Task: estimate the DFT (r2SCAN) result for La2Ge2VN5 (P-1).
Answer: formation energy -0.72 eV/atom

Q: What does DFT (r2SCAN) give for Ti₉C₂O₄ (P3̄c1)?
A: The G is 124 GPa and the Young modulus is 312 GPa.

Task: estimate the r²SCAN+rVV10 result for ScZr₂SiP₂S₁₂Cl (P1̄).
Answer: formation energy -1.14 eV/atom

Task: estimate the r²SCAN+U result for MnScTiO₅ (Pbam).
Answer: theoretical density 4.36 g/cm^3 and E_hull (compound itself excluded from the hull) 76 meV/atom

Q: What does DFT (r2SCAN) give for Mg3Co4Ge3 (I4/mmm)?
A: The theoretical density is 5.91 g/cm^3, the E_hull (compound itself excluded from the hull) is 8 meV/atom, the cohesive energy is 3.75 eV/atom and the density of states at the Fermi level is 0.44 per eV per atom.

Task: estimate the DFT (r2SCAN) result for PtHg(101̄0) (P6/mmm).
Answer: work function Φ 4.79 eV

Task: estimate the r²SCAN+U result for α-Fe2O3 (R-3c).
Answer: G 93 GPa and Young modulus 243 GPa
In the lab, it shows a shear modulus of 93 GPa (trigonal, 293 K, polycrystal average from single-crystal data) and a Young's modulus of 228 GPa (298 K).

Task: estimate the r²SCAN+U result for Sr(VO)₂(PO₄)₂ (Fdd2).
Answer: K0 118 GPa

Q: What does a learned potential, on a structure that the potential relaxed and DFT didn't give for TlAsO₃ (P2₁)?
A: The volume of the MLFF-optimized structure without DFT optimization is 18.10 Å³/atom, the energy of formation ΔEf from a machine-learned interatomic potential at the geometry optimized with that potential rather than DFT is -1.255 eV/atom and the ΔE_MLIP vs. competing phases (MLIP-relaxed, not DFT-relaxed) is 63 meV/atom.

Q: What does r²SCAN+rVV10 give for LaMg₂AsS₅ (P1̄)?
A: The formation energy is -1.47 eV/atom.

Q: What does DFT (r2SCAN) give for SrZr2NbN5 (Pnma)?
A: The theoretical density is 6.06 g/cm^3 and the cohesive energy is 6.37 eV/atom.

Q: What does G0W0 with spin-orbit coupling give for CsTaS₃ (Cmc2₁)?
A: The theoretical E_gap is 1.68 eV.

Task: estimate the DFT (r2SCAN) result for the (110) surface of Fe13V8O32 (C2/m).
Answer: surface energy σ 0.96 J m⁻²

Task: estimate the DFT (r2SCAN) result for MgInSi (P1̄).
Answer: volume 22.0 Å³/atom

Task: estimate the DFT (r2SCAN) result for FeRuO₄ (I4₁md).
Answer: E_hull (compound itself excluded from the hull) -7 meV/atom

Q: What does r²SCAN+U+rVV10 give for V₂WO₇ (P1̄)?
A: The magnetic moment per atom is 0.20 Bohr magnetons per atom.